Simulation summary

According to PET-OMat-S (machine-learned potential), Mg3STe2 [Imm2] (remark: without LO-TO splitting) has a highest optical phonon frequency at Γ of 316 1/cm.
According to r2SCAN meta-GGA, B2AsBi [R3m] has a cell length a of 3.639 Å, a c of 35.74 Å, a ρ of 7.425 g cm⁻³, an average nearest-neighbor distance ⟨dNN⟩ of 2.158 Å, a shortest Bi nearest-neighbour distance of 2.276 Å and a maximum first-shell Bi–neighbour separation r_max of 2.395 Å.
At the DFT (PBEsol) level, Nb3B4 [Immm] (+1.6% biaxial strain in the (010) plane) shows a calculated energy band gap of 0.0 eV. Experiment gives unstrained Nb3B4 (Immm) a band gap of 0 eV (metallic, no gap).
According to DFT-LDA, GaFeMnW [P4_222] (remark: doubtful: it includes the strain energy of another functional's geometry) has a formation energy per atom of -0.1 eV per atom.
At the r2SCAN meta-GGA level, WNbHf2C4 [C2/m] shows a cell length a of 10.64 Å, a lattice constant b of 3.185 Å, a c of 5.514 Å, a ρ of 12.30 g cm⁻³, an average nearest-neighbor distance ⟨dNN⟩ of 2.235 Å and an interaxial angle β in the conventional cell of 99.92 °.
According to HSE06 hybrid DFT, Be2Hg3S5 [R3m] (-1% [0001] uniaxial strain) has a calculated lowest direct band-gap energy E_dir of 1.122 eV.
According to rVV10, CsCl-type InYb has a mean atomic volume of 27 Å³ per atom. Measurements on InYb (Pm-3m) find a volume of 28.05 Å³/atom (diffraction).
At the DFT (PBEsol) level, Sc3Au2Hg [P4/mmm] (remark: without LO-TO splitting) shows a highest optical phonon frequency at Γ of 235 1/cm.
At the DFT (PBEsol) level, Fe3As2O8 [P-1] shows a net magnetization of 0.9 Bohr magnetons per atom.
According to HSE06 hybrid DFT, WCu2Al [P4/mmm] has a mean atomic volume of 13 Å³ per atom.
According to optB86b-vdW, NiFe2 [Immm] has a net magnetization of 1.9 Bohr magnetons per atom.
At the HSE06 hybrid DFT level, Cu4Pt5Ni [P4/mmm] shows a net magnetization of 0.2 Bohr magnetons per atom.
At the DFT (PBEsol) level, NbTl3O4 [I-42m] shows a lowest optical phonon frequency at Γ (imaginary shown as negative) of -86.68 1/cm, an average ε∞ of 5.202, a mean long-wavelength refractive index of 2.281 and a birefringence (ne − no) of -0.008.
According to DFT (PBEsol), Au6NiCoMn [Cm] has a formation energy per atom of 0.1 eV per atom.
According to SevenNet-l3i5 (machine-learned potential), Al4ScY [Pmma] has a lowest optical phonon frequency at Γ (imaginary shown as negative) of 109.2 1/cm.
At the PBEsol+DMFT level, Pd3Co3Fe [Cm] shows a largest paramagnetic-state d-shell local moment at long times of 2.630 Bohr magnetons and a largest instantaneous d-shell magnetic moment of 2.840 Bohr magnetons.
According to DFT (PBEsol), Sn3Ag2 [P6_3/mmc] has a mean atomic volume of 24 Å³ per atom.
At the DFT (PBEsol) level, Al4NiCo2Ru [P4/mmm] (+1.2% (100) biaxial strain) shows a c of 2.943 Å, a ρ of 6.615 g cm⁻³, an average nearest-neighbor distance ⟨dNN⟩ of 2.503 Å, a shortest Al nearest-neighbour distance of 2.500 Å, a maximum first-shell Al–neighbour separation r_max of 2.511 Å and a strain perpendicular to the (100) plane of -1.019 %.
According to revTPSS, AgCu3Zr2Ge4 [C222] has a DOS near EF (about ±0.2 eV) of 0.341 states/eV per atom.
At the MACE-MPA-0+D3(BJ) (machine-learned potential) level, C8H5NiS5 [P21] (at 3 GPa) (remark: doubtful: it relaxed to a cell whose proportions differ from the given one's by over 8%; without LO-TO splitting) shows a highest optical phonon frequency at Γ of 3171 1/cm.
At the HSE06 hybrid DFT level, La8Sb3As2S3 [C2/m] (+0.5% uniaxial strain along [001]) shows a mean atomic volume of 30 Å³ per atom.
According to DFT-LDA, Y4SnS7 [P-3m1] (under 1 GPa pressure) has a mean atomic volume of 23 Å³ per atom.
According to DFT (PBEsol), Cu3HgS3Te [P3m1] has a mean atomic volume of 20 Å³ per atom.
At the PBEsol+D3 level, Zn2Na2AsP [P-4m2] shows a calculated energy band gap of 0.2 eV.